Computed values

Compound; Symmetry; System; Theory; Remark; Result; measured
Sr4As2ClBr; P2/m, #10; +2% equibiaxial strain in (100), other strain components zero; rev-vdW-DF2; -; "strain energy 6.288 meV atom⁻¹; half-trace of the in-plane stress tensor (compression negative) 1.501 GPa"; -
cubic barium zirconium oxide; Pm-3m, #221; -; GW (G0W0 from HSE06); -; computed Eg (direct) 5.461 eV; smallest direct gap 5.3 eV (cubic perovskite, Gamma-Gamma)
Cd2SnO4; Pbam; -; r2SCAN; doubtful; static k value 13.4; -
NbCuNi6; Cmmm, #65; -3% equibiaxial strain in (001), other strain components zero; r²SCAN+SOC; -; computed bandgap 0.00 eV; -
rock-salt CdS; Fm-3m; +0.5% uniaxial strain along [111]; PBEsol+D3(BJ); -; volume 19.0 Å³/atom; unstrained CdS (F-43m): volume 24.81 Å³/atom (diffraction)
CdHfO3; R-3; +2.4% biaxial strain in the (10-10) plane, other dimensions held; AM05; -; computed Eg (direct) 2.805 eV; -
Lu3GeSe2; Immm, #71; -; HSE06; -; frequency of the lowest Γ-point optical mode (negative values denote imaginary frequencies) 72.13 cm⁻¹; -
Cd2GeSiN4; I-4, #82; in the unit cell of Zn2GeSiN4; PBEsol; without LO-TO splitting; highest optical phonon frequency at Γ 993 cm⁻¹; -